DFT results

[r²SCAN+rVV10] Sn2ZnMgAs4 (100) surface (space group I-4, No. 82): surface formation energy = 0.95 J m-2
[r2SCAN] Ti5N2 (space group C2/c, No. 15): rigidity modulus = 97 GPa, Young modulus = 247 GPa
[HSE06] Mo2In18TeO36 (space group P-3, No. 147): calculated band gap with SOC = 3.43 eV, crystal density = 7.05 g/cm3, E_hull (compound itself excluded from the hull) = 29 meV atom⁻¹
[r²SCAN+rVV10] Cu2PdTi (space group Pmmn, No. 59): crystal density = 8.82 g/cm3, E_hull (compound itself excluded from the hull) = 31 meV atom⁻¹, cohesive energy = 4.72 eV/atom, D(EF) = 0.59 per eV per atom
[r²SCAN, against HSE06's band edges] LaBiO3 (space group R3c), interstitial N: EC − ED = 2.65 eV, acceptor transition level relative to the valence band maximum = 1.85 eV, deepest defect level measured from the nearest band edge = 2.15 eV
[r2SCAN] Ru3Nb (space group P6_3/mmc, No. 194): bulk modulus B0 = 287 GPa
[a hybrid's calculation of manganese's light (HSE06 ΔSCF on r²SCAN+U's structure, scaled to measurement)] Mg5O6H2 (space group P-3m1, No. 164): Mn²⁺ emission energy = 1.674 eV
[r2SCAN] Zn3SeS2 (space group P3m1, No. 156): V/N = 20.6 Å³/atom
[r2SCAN] PdNi7Si8 (space group P-1, No. 2), molybdenum dissolved at low concentration: enthalpy of dissolution per Mo atom = 0.21 eV, ΔH_sol(Mo) at saturation = 1.41 eV, V(cell with one Mo solute) − V(pristine cell) = 1.6 Å³
[r²SCAN+rVV10] Ga6PdLa (space group P4/mmm, No. 123): V/N = 18.7 Å³/atom
[r2SCAN] FeCo4Al3 (space group Im-3m): crystal density = 6.85 g/cm3, E_hull (compound itself excluded from the hull) = 36 meV atom⁻¹, cohesive energy = 4.72 eV/atom, D(EF) = 0.37 per eV per atom
[r2SCAN] RuSi4P4 (space group P1), (11-1) surface: surface formation energy = 1.37 J m-2
[PBEsol] Zr10Al3Sb3 (space group P-62m): formation energy from the elements = -0.61 eV/atom
[r²SCANh] NaCuMg28Al2O32 (space group Cmmm): calculated bandgap = 2.78 eV
[r2SCAN] Zr3C (space group R-3m, No. 166): V/N = 18.9 Å³/atom
[r²SCAN+rVV10] In3Au3Sr (space group Pmmn, No. 59): V/N = 23.0 Å³/atom
[a learned potential, on slabs that it relaxed and DFT didn't] GaGeSe (space group R-3m): area-weighted surface energy of the Wulff shape (MLIP-relaxed slabs, no DFT relaxation) = 0.31 J m-2, area fraction of the dominant facet family in the Wulff shape (MLIP-relaxed slabs, no DFT relaxation) = 76 %, flatness of the Wulff construction from slabs optimized with a machine-learned interatomic potential and not with DFT = 5.74, elongation of the Wulff polyhedron based on surface slabs relaxed by a machine-learned force field instead of DFT = 1, equilibrium morphology sphericity (slabs optimised by ML potential, not by DFT) = 0.58
[r2SCAN] SnNbTi (space group Cmcm, No. 63): crystal density = 7.69 g/cm3, E_hull (compound itself excluded from the hull) = 11 meV atom⁻¹, cohesive energy = 5.11 eV/atom, D(EF) = 0.50 per eV per atom
[r2SCAN] Nb15OsN20 (space group Cm, No. 8): crystal density = 7.67 g/cm3, E_hull (compound itself excluded from the hull) = 82 meV atom⁻¹, cohesive energy = 6.67 eV/atom, D(EF) = 0.19 per eV per atom
[r2SCAN] Y2AsS (space group R-3m), (10-14) surface (remark: on (10−14), next to Y): DFT-r2SCAN reaction barrier for H2 dissociation from the adsorbed molecular precursor = 1.37 eV, dissociative adsorption barrier of gas-phase H2 (r2SCAN) = 1.197 eV, EFS(H2 dissociation, adjacent fragments, r²SCAN) = 0.62 eV, r2SCAN transition-state energy for H2 dissociation = 1.20 eV
[r2SCAN] TiHf3N (11-1) surface (space group C2/m, No. 12) (remark: on (11−1), nearest to Hf): DFT-r2SCAN reaction barrier for H2O dissociation from the adsorbed molecular precursor = 0.03 eV, r2SCAN transition-state energy for H2O dissociation = -1.071 eV
[r²SCAN+rVV10] TaBO4 (space group I41/amd): V/N = 8.8 Å³/atom [experiment: volume 8.82 Å³/atom (diffraction)]
[r2SCAN] GaAlSb2 (space group R3m): crystal density = 4.84 g/cm3, E_hull (compound itself excluded from the hull) = 2 meV atom⁻¹, cohesive energy = 3.13 eV/atom
[r2SCAN] GaCoFe2 (space group F-43m, No. 216), silver dissolved at low concentration: enthalpy of dissolution per Ag atom = 0.63 eV, ΔH_sol(Ag) at saturation = 0.63 eV, V(cell with one Ag solute) − V(pristine cell) = 7.5 Å³
[r²SCAN+rVV10] K2CdGeS4 (space group I-42m): formation energy from the elements = -1.04 eV/atom
[r2SCAN] Cd2Pt3 (space group P4/m, No. 83): formation energy from the elements = -0.32 eV/atom
[r²SCAN+rVV10] ZrLa3Sb5 (space group P6_3/mcm, No. 193): formation energy from the elements = -1.25 eV/atom
[r2SCAN] NaInTe2 (space group I-42d): formation energy from the elements = -0.76 eV/atom
[HSE06] Zn2PN3 (space group Cmc21): calculated bandgap = 4.16 eV [experiment: band gap 4.2 eV (powder, N K-edge X-ray emission and absorption spectroscopy)]
[r2SCAN] Sc3MgC4 (space group Immm): bulk modulus B0 = 98 GPa
[the study of doping limits (r²SCAN, against HSE06's band edges)] Zn8TeSe7 (space group F-43m): upper limit of the Fermi level under n-type doping, measured down from the CBM = -0.19 eV, p-type pinning energy relative to the VBM = -0.33 eV, doping limit (lesser of n-type and p-type) = -0.33 eV
[G0W0 with spin-orbit coupling] Cs2SiF6 (space group Fm-3m): calculated bandgap = 12.16 eV